Simulation summary

Compound & Space group & System & experiment & Method & Result \\
\hline
FeRhO$_2$(SO$_4$) & C2 & - & - & r²SCAN+U+rVV10 & heat of formation -1.29 eV per atom \\
HfMo$_2$ & I4/mmm & - & HfMo2 (Fd-3m): formation enthalpy = -19.2 kJ/mol, or -0.06633 eV/atom (powder, high-temperature direct synthesis calorimetry) & r²SCAN & heat of formation -0.12 eV per atom \\
NiCoO3 & R3 & - & - & HSE & atomic volume 8.7 Å^3/atom \\
Zr$_2$GeO$_6$ & P$\bar{1}$ & - & - & r²SCAN & magnetization M 0.00 μB per atom \\
ZrNb$_2$Fe$_5$ & R3m & (10$\bar{1}$0) surface plane & - & r²SCAN & E$_{surf}$ 2.54 J m-2 \\
Na$_{11}$Cu$_7$O$_{12}$ & Cm & - & - & r²SCAN+U & theoretical density 4.11 g/cm³; decomposition energy (negative if stable) 29 meV/atom \\
BaCl$_2$ & P4$_2$/mnm & - & - & r²SCAN+rVV10 & magnetization M 0.00 μB per atom \\
orthorhombic Pb3O4 & Pbam & - & - & r²SCAN+rVV10 & magnetization M 0.00 μB per atom \\
Y$_9$C & P6$_3$/mcm & - & - & r²SCAN & heat of formation -0.10 eV per atom \\
NbPdS$_3$ & Pmc2$_1$ & - & - & r²SCAN+rVV10 & heat of formation -0.89 eV per atom \\
SnGe2Si & P-3 & - & - & r²SCAN & theoretical density 4.86 g/cm³; decomposition energy (negative if stable) 70 meV/atom; cohesive energy E$_c$ 3.85 eV per atom; DOS(E$_F$) 0.15 per eV per atom \\
SmTc$_3$B$_2$ & P6/mmm & - & - & r²SCAN & heat of formation -0.27 eV per atom \\